| Formula | Symmetry | observed | Functional | Result |
|---|---|---|---|---|
| Sc3Pd2AlGa3 | P-6 | - | DFT (PBEsol) | V/N 17.1 Å3/atom |
| Hg$_{2}$CdZn$_{3}$S$_{6}$ | P1, #1 | - | PET-OMat-S (machine-learned potential) | G$_{Hill}$ 22.76 GPa; Young's modulus (Voigt–Reuss–Hill average) 60.45 GPa; highest zone-center phonon frequency of the computed cell 304.1 cm-1; energy relative to the composition-weighted average of Cd$_{2}$HgS$_{3}$ and Zn$_{2}$HgS$_{3}$ in their Cmc21 forms 4.863 meV atom⁻¹; Poisson's ratio (Voigt–Reuss–Hill average) 0.328; longitudinal wave velocity of the polycrystalline aggregate 4.063 km/s |
| CaLu2O4 | Cmcm | CaLu2O4 (Pnma): volume 13.29 Å³/atom (diffraction) | DFT (PBEsol) | V/N 13.2 Å3/atom |
| BaCaAg2TeSF2 | Imm2 | - | SevenNet-l3i5 (machine-learned potential) | heat of formation -1.95 eV per atom |